{"compound": "NTiV2", "space_group": "P4/nmm, no. 129", "method": "HISS", "calculated electronic band gap [eV]": 0.00}
{"compound": "CrIrRu5Ti", "space_group": "Amm2, no. 38", "system": "at 4 GPa", "method": "TM", "calculated electronic band gap [eV]": 0.00}
{"compound": "FeSi-type RuSi", "space_group": "P213", "system": "-3% biaxial strain in the (111) plane, other dimensions held", "experiment": "unstrained RuSi (P213): band gap 0.26 eV (electrical transport)", "method": "HSE06", "remark": "doubtful", "calculated electronic band gap [eV]": 0.55}
{"compound": "Al3GaN4", "space_group": "P-43m, no. 215", "system": "(111) plane strained biaxially by +0.75%", "experiment": "Al0.75Ga0.25N (alloy, wurtzite, P63mc): band gap 5.25 eV (film, 300 K, deep-UV photoluminescence)", "method": "B3LYP", "calculated electronic band gap [eV]": 5.20}
{"compound": "thortveitite-type lutetium pyrosilicate", "experiment": "optical gap 7.15 eV (10 K, exciton peak in synchrotron VUV luminescence excitation)", "method": "RS-DDH", "calculated electronic band gap [eV]": 7.90}
{"compound": "AlAuTa2", "space_group": "I4/mmm, no. 139", "method": "SOGGA", "calculated electronic band gap [eV]": 0.00}
{"compound": "HNTi", "space_group": "F-43m, no. 216", "method": "LDA", "calculated electronic band gap [eV]": 0.22}
{"compound": "Ge2S6Si", "space_group": "Fdd2, no. 43", "method": "GW (G₀W₀@PBEsol)", "calculated electronic band gap [eV]": 3.89}